W2B in I4/mcm, (101) surface, 5.4 Å film
functional: DFT (r2SCAN)
work function: 4.24 eV

(100) CeNi2B2C surface in I4/mmm, no. 139, 5.4 Å slab
functional: rev-vdW-DF2
work function: 4.09 eV

(0001) dhcp Co surface, 6.0 Å slab
functional: DFT-PBEsol
work function: 5.13 eV
measured: Co (hcp, P63/mmc): work function = 5.1 eV ((0001) face, 300 K, photoemission)

Ni2GaAl in Fm-3m, (110) surface, 8.1 Å film
functional: DFT (r2SCAN)
work function: 4.82 eV

BaPtZnGa in R3m, (11-20) surface, 6.6 Å film
functional: DFT (LDA)
work function: 2.38 eV

(11-20) ordered Hf0.5Ti0.5N surface in P-6m2, no. 187, 7.6 Å slab
functional: DFT-PBE
work function: 3.84 eV

(010) orthorhombic PdGe surface, 3.6 Å slab
functional: DFT-PBE
work function: 4.74 eV

(10-11) In surface in R-3m, no. 166, 5.8 Å slab
functional: RPBE
work function: 3.85 eV
measured: In (tetragonal, I4/mmm): work function = 4.12 eV

PtSTe in P3m1, no. 156, 2D form, 4-layer stack
functional: DFT-PBE
remark: doubtful
work function: 3.94 eV

Au3Cu, (111) film, about 9 Å thick, with Ni for the outermost Au
functional: optB86b-vdW
work function: 5.05 eV

tantalum tungsten molybdenum phosphide TaWMoP3 in P3m1, no. 156, (11-20) surface plane, 8.1 Å slab
functional: DFT (r2SCAN)
work function: 4.47 eV

(100) TiVGeSi3 surface in C2, no. 5, 6.2 Å slab
functional: DFT-PBE
work function: 4.11 eV

zinc platinum arsenide ZnPtAs2 in R3m, no. 160, (11-20) surface plane, 8.0 Å slab
functional: DFT-PBE
work function: 4.60 eV

CaGe in Cmcm, (001) surface, 15.7 Å film
functional: DFT (r2SCAN)
work function: 3.25 eV

Rh-Co compound RhCo in P-6m2, no. 187, (11-20) surface plane, 6.6 Å slab
functional: revPBE
work function: 3.93 eV

Na-Bi compound NaBi in P4/mmm, no. 123, (101) surface plane, 14.1 Å slab
functional: DFT-PBE
work function: 3.38 eV